DFT results

r2SCAN predicts that ordered Cs2KSb0.5P0.5 (P-6m2) (uniaxial strain ε = -1% along [0001]) has a theoretical energy band gap of 0.49 eV.

HSE06 predicts that NbMnAl (P63/mmc) (on the lattice of NbMnGa) has a theoretical energy band gap of 0.00 eV.

DD-RSH-CAM predicts that ordered K2CuAs0.5Sb0.5 (Amm2) (under uniaxial strain of -3% in the [100] direction, other dimensions fixed) has a theoretical energy band gap of 2.06 eV.

B3LYP gives Mg2Ge5ZnO8 (P4mm) (at a pressure of 1 GPa) a theoretical energy band gap of 1.79 eV.

HSE06 gives CaLaNi2Pb2 (P-3m1) a theoretical energy band gap of 0.00 eV.

PBEsol gives Tl2BiO5 (C2/c) a theoretical energy band gap of 0.00 eV.

DSH gives Zn2SnCd2Te5 (P1) (Cm-type order, 37% pairs of dissimilar atoms) a theoretical energy band gap of 1.49 eV.

TASK gives BaSe2Te (P-42_1m) a theoretical energy band gap of 1.63 eV.

HSE06 gives ordered Ge0.875Si0.125 (P-43m) a theoretical energy band gap of 0.86 eV.

LDA gives Au4Al4TeSe7 (Pm) a theoretical energy band gap of 1.78 eV.

PBE0 gives PbRb2Br4 (C2/m) a theoretical energy band gap of 4.45 eV.

HSE06 gives NiPtRu2N (P4/mmm) (at a pressure of 10 GPa) a theoretical energy band gap of 0.00 eV.

r2SCAN predicts that Co2Ru4NbAl (Pmm2) has a theoretical energy band gap of 0.00 eV.

PBEsol predicts that Bi2Ag3KRb2 (R-3m) has a theoretical energy band gap of 1.05 eV.

DSH gives C5H10CdN4O4S2 (P2_12_12_1) a theoretical energy band gap of 6.96 eV.

optPBE-vdW predicts that RuNiCu5Al (Pmm2) (at 8 GPa) has a theoretical energy band gap of 0.00 eV.

HSE06 predicts that ordered PbSnSe0.5S1.5 (I4/mmm) has a theoretical energy band gap of 0.00 eV.

HSE06 predicts that CsHTe (P2_1/m) (at a pressure of 1 GPa) has a theoretical energy band gap of 2.62 eV.

r2SCAN+SOC predicts that Sr2PtAuGa12 (I4/mmm) (+3% biaxial strain in the (100) plane, other dimensions held) has a theoretical energy band gap of 0.00 eV.

HSE06+D3(BJ) predicts that C34H26 (P-1) (at a pressure of 1 GPa) has a theoretical energy band gap of 2.21 eV.

r2SCAN0 gives ZnPo (zinc polonide) (P6_3mc) (under biaxial strain of +1% in the (0001) plane) a theoretical energy band gap of 1.42 eV.

LDA predicts that Ni2PtCoSi4 (Pm) has a theoretical energy band gap of 0.00 eV.

MS-B86bl predicts that TiPdNiGa (F-43m) has a theoretical energy band gap of 0.00 eV.

r2SCAN gives Cu2AlF5 (Immm) a theoretical energy band gap of 0.75 eV.

vdW-DF3-opt2 gives NiZr2SbP (P6_3/mmc) (in the Zr2NiAsP lattice) a theoretical energy band gap of 0.00 eV.

In experiments on unstrained Ag3AsO4 (P-43n), the band gap is 1.55 eV (powder, diffuse reflectance). HSE06 gives Ag3AsO4 (P-43n) (-2% biaxial strain in the (001) plane) (remark: doubtful) a theoretical energy band gap of 1.19 eV.

HSE06 predicts that Ba2PH (P4/nmm) (on the lattice of Ba2AsH) has a theoretical energy band gap of 1.41 eV.

r2SCAN gives AlPbRh4Sc2 (P4/mmm) a theoretical energy band gap of 0.00 eV.

HSE06 predicts that Fe2Pr2O3Se2 (I4/mmm) (under biaxial strain of -1.5% in the (001) plane) (remark: doubtful) has a theoretical energy band gap of 0.86 eV.

r2SCANh predicts that In5BP4Sb2 (Pm) has a theoretical energy band gap of 0.67 eV.

r2SCAN0 gives Sn2Ge2SeTe3 (Pm) (-0.8% uniaxial strain along [010]) a theoretical energy band gap of 1.49 eV.

PBEsol gives CoZrNbSi2 (C2/m) a theoretical energy band gap of 0.00 eV.